Q: What does SevenNet-l3i5 (machine-learned potential) give for SrHOBr (C2/m)?
A: The ΔE$_f$ is -2.05 eV/atom.

Q: What does HSE06 give for CoLaAs (I4$_1$md) (remark: doubtful: a missing or small moment may come from starting with too little spin, or none)?
A: The ΔE$_f$ is -0.75 eV/atom.

Experiment gives C18H14O2S2 (P-1) at ambient pressure a volume of 10.94 Å³/atom (293 K, diffraction).
Q: What does r2SCAN+D3(BJ) give for C$_{18}$H$_{14}$O$_2$S$_2$ (P$\bar{1}$) (at 1 GPa)?
A: The mean atomic volume is 9.5 Å³ per atom.

In experiments on MnB (Pnma), a = 5.539, b = 2.962, c = 4.127 Å (single crystal, 295 K, single-crystal X-ray diffraction, on the paper's own axes) and the density is 6.45 g/cm³ (orthorhombic, 298 K).
Q: What does PBEsol give for FeB-type manganese monoboride?
A: The a is 5.360 Å, the b-axis length is 2.962 Å, the lattice parameter c is 4.069 Å, the crystal density is 6.758 g/cm³ and the mean NN distance is 1.969 Å.

Q: What does TM give for C$_{20}$H$_{28}$S$_4$ (P$\bar{1}$) (remark: doubtful: it includes the strain energy of another functional's geometry)?
A: The ΔE$_f$ is -0.11 eV/atom.

Q: What does PBEsol give for Cu$_5$La (F$\bar{4}$3m) (on the lattice of LaAg5)?
A: The mean density of states in a window of roughly ±0.2 eV centred on E$_F$ is 0.718 states/eV per atom.

Q: What does optPBE-vdW give for CuPt$_2$Co$_3$ (C2/m) (-2.25% biaxial strain in the (001) plane)?
A: The magnetization M is 0.94 μB/atom.

Task: estimate the MACE-MPA-0 (machine-learned potential) result for CrTa$_5$ (P$\bar{3}$m1).
Answer: mean atomic volume 17.0 Å³ per atom

Experiment gives unstrained Si (phase not stated) a hole mass of 0.16 m_e (smallest effective mass).
Q: What does GFN1-xTB (tight binding) give for open-framework elemental silicon (Si24) (Cmcm) (+1.6% uniaxial strain along [001], other dimensions held)?
A: The hole effective mass m$_h$* harmonically averaged over directions is 0.451 m_e, the energy relative to the unstrained structure is 2.101 meV/atom and the uniaxial tensile stress (negative in compression) is 1.738 GPa.

Q: What does r2SCAN give for Hg$_2$Mg$_2$S$_3$Te (R3m) (remark: without LO-TO splitting)?
A: The highest phonon wavenumber at q = 0 (without LO–TO splitting) is 371 cm-1.

Task: estimate the AM05 result for SnCaS$_3$ (Cmcm) (remark: doubtful: it includes the strain energy of another functional's geometry).
Answer: ΔE$_f$ -0.98 eV/atom

Q: What does r2SCAN give for BeCdPb$_2$Se$_4$ (P3m1)?
A: The ΔE$_f$ is -0.53 eV/atom.

Task: estimate the PBEsol+SOC result for Ni$_2$PtFe$_2$Mn (C2/m).
Answer: mean density of states in a window of roughly ±0.2 eV centred on E$_F$ 0.948 states/eV per atom, largest local magnetic moment (spin contribution) 3.082 Bohr magnetons and maximum absolute site-resolved orbital moment m$_{orb}$ 0.058 Bohr magnetons

Q: What does PBEsol+D3 give for Cd$_3$HgS$_3$Te (R3m)?
A: The mean atomic volume is 26.4 Å³ per atom.

Task: estimate the SevenNet-l3i5 (machine-learned potential) result for KLiSn4Cl10 (I422, #97) (at p = 3 GPa).
Answer: mean atomic volume 24.3 Å³ per atom

Task: estimate the r2SCAN+D3(BJ) result for orthorhombic antimony(III) sulfide (+1.5% shear strain between [001] and [010]).
Answer: CBM effective mass 0.41 m_e

Q: What does r2SCAN give for Mo$_5$Nb$_2$ (C2/m) (+3% biaxial strain in the (001) plane)?
A: The mean density of states in a window of roughly ±0.2 eV centred on E$_F$ is 0.508 states/eV per atom, the energy relative to the unstrained structure is 38.01 meV/atom and the average in-plane stress (tensile positive) is 11.69 GPa.

Q: What does PBEsol give for Al$_3$GaBP$_5$ (R3m) (-1% biaxial strain in the (10-10) plane)?
A: The CBM effective mass is 0.22 m_e.

Task: estimate the BEEF-vdW result for ScMg$_2$N (R$\bar{3}$m).
Answer: bulk elastic modulus 61 GPa

Q: What does r2SCAN give for magnesium metagermanate (Pbca) (-1.5% biaxial strain in the (001) plane) (remark: doubtful)?
A: The hole effective mass m$_h$* harmonically averaged over directions is 6.427 m_e.

Task: estimate the SOGGA11 result for VTe2 (P63mc) (at 2 GPa) (remark: doubtful).
Answer: largest local magnetic moment (spin contribution) 0.000 Bohr magnetons

Q: What does r2SCAN give for PdAg$_2$Se$_2$ (Cmc2$_1$)?
A: The mean atomic volume is 20.6 Å³ per atom.

Q: What does HSE06 give for Cd2Hg4S3Se3 (P3m1)?
A: The calculated direct band gap is 0.375 eV.

Task: estimate the r2SCAN result for Ni$_8$N (Fm$\bar{3}$m) (spins alternating (001) planes).
Answer: magnetization M 0.38 μB/atom